trigonal C₈Sc₄Zr₅ in P3̄m1; DFT-r2SCAN; average volume per atom 14.1 Å³/atom
tetragonal BaNb₇O₉ in P4/mmm; DFT-r2SCAN; average volume per atom 12.9 Å³/atom; vs experimental value: volume 12.86 Å³/atom (diffraction)
BaMg(CO3)2 in R-3m; DFT-r2SCAN; average volume per atom 12.1 Å³/atom; vs experimental value: volume 12.21 Å³/atom (diffraction)
CuTcO4 in I41/a; DFT-r2SCAN; average volume per atom 13.2 Å³/atom
hexagonal dicobalt boride in P6₂22; DFT-r2SCAN; average volume per atom 8.6 Å³/atom; vs experimental value: Co2B (I4/mcm): volume 8.85 Å³/atom (diffraction)
BaTe2O7 in P212121; DFT-r2SCAN; average volume per atom 15.7 Å³/atom
La11AgAl6B60 in P4/mmm; DFT-r2SCAN; average volume per atom 11.2 Å³/atom
orthorhombic In₃La₃Pt₂Ru in Pnma; DFT-r2SCAN; average volume per atom 23.6 Å³/atom
rhombohedral RbTe₂Y in R3̄m; r2SCAN+rVV10; average volume per atom 37.0 Å³/atom
monoclinic AsLa₆O₃₆Sb₅TcTi₅ in C2; DFT-r2SCAN; average volume per atom 13.5 Å³/atom
orthorhombic ordered ZrCuGe₀.₅Si₀.₅ in Cmcm; DFT-r2SCAN; average volume per atom 16.0 Å³/atom
orthorhombic CsGeHfN₃Sc₃ in Cmcm; DFT-r2SCAN; average volume per atom 18.4 Å³/atom
rhombohedral Lu₆N₂₀Zr₁₃ in R3̄m; DFT-r2SCAN; average volume per atom 12.5 Å³/atom
tetragonal LuPdSc in I4₁/amd; DFT-r2SCAN; average volume per atom 21.3 Å³/atom
tetragonal SSb₂Sc₂SrZr₂ in I4/mmm; DFT-r2SCAN; average volume per atom 24.1 Å³/atom
orthorhombic S₂Sc₂Te in Immm; HSEsol; average volume per atom 24.4 Å³/atom
tetragonal GaLiMgSe₄Sr in I4̄; DFT-r2SCAN; average volume per atom 24.8 Å³/atom
trigonal AgCsNaSb in P3̄m1; r2SCAN+rVV10; average volume per atom 32.1 Å³/atom
tetragonal Al₄Fe₃Ni in P4/mmm; DFT-r2SCAN; average volume per atom 12.6 Å³/atom
tetragonal CdN₆Sn₃Zn₂ in I4̄; r2SCAN+rVV10; average volume per atom 14.0 Å³/atom
monoclinic GeIrO₄ in P2/m; DFT-r2SCAN; average volume per atom 11.9 Å³/atom
Li4BaZn in Pmmm; DFT-r2SCAN; average volume per atom 25.9 Å³/atom
cubic Co₁₂Ni₁₇ in I4̄3m; DFT-r2SCAN; average volume per atom 10.8 Å³/atom
triclinic Al₂Hg₃Li₂Mg₂S₉ in P1; r2SCAN+rVV10; average volume per atom 22.1 Å³/atom